[SevenNet-0 (machine-learned potential)] PtNiSi (F-43m): average volume per atom = 14 Å^3/atom
[PBE+D3(BJ)] ZnO (P4/nmm): average volume per atom = 13 Å^3/atom; vs measured: ZnO (P63mc): volume = 11.90 Å³/atom (298 K, diffraction)
[PET-OMat-S (machine-learned potential)] hexagonal TaP (tantalum phosphide) (P-6m2): average volume per atom = 16 Å^3/atom
[PBE] rhombohedral PbCd3S4 (lead cadmium sulfide) (R3m): average volume per atom = 28 Å^3/atom
[r²SCAN] Ag3PS4 (Pmn21), +2.4% biaxial strain in the (001) plane: average volume per atom = 22 Å^3/atom; vs measured: unstrained Ag3PS4 (Pmn21): volume = 21.32 Å³/atom (diffraction)
[GFN1-xTB (tight binding)] fluorite-type CoSi2 (Fm-3m), at 10 GPa: average volume per atom = 13 Å^3/atom; vs measured: CoSi2 (Fm-3m) at ambient pressure: volume = 12.87 Å³/atom (diffraction)
[PET-OMAD-S+D3(BJ) (machine-learned potential)] HfNCl (R-3m), +1.6% biaxial strain in the (0001) plane: average volume per atom = 16 Å^3/atom
[PET-OMAD-S+D3(BJ) (machine-learned potential)] monoclinic Hf3ZrS5Se3 (Pm), [100] axis strained uniaxially by +3%: average volume per atom = 21 Å^3/atom
[PBEsol] CeMg2Si2-type BaPd2As2: average volume per atom = 21 Å^3/atom
[PBEsol] orthorhombic InS, -1.5% (001) biaxial strain: average volume per atom = 23 Å^3/atom; vs measured: unstrained InS (Pnnm): volume = 23.29 Å³/atom (diffraction)
[optB88-vdW] tetragonal AlNbO4 (aluminum niobium oxide) (P-4m2): average volume per atom = 10 Å^3/atom
[GFN1-xTB (tight binding)] B2 NiSi: average volume per atom = 13 Å^3/atom; vs measured: NiSi (Pnma): volume = 12.10 Å³/atom (diffraction)
[PBEsol] Li3BiS3 (R3c): average volume per atom = 19 Å^3/atom
[PBEsol] BaCaNb2O6 (P4/mmm), -2% biaxial strain in the (001) plane: average volume per atom = 13 Å^3/atom
[r2SCAN+rVV10] trigonal Zr4S2Se3Te3 (P3m1): average volume per atom = 27 Å^3/atom
[MACE-MPA-0 (machine-learned potential)] monoclinic AlNO4 (P2_1): average volume per atom = 12 Å^3/atom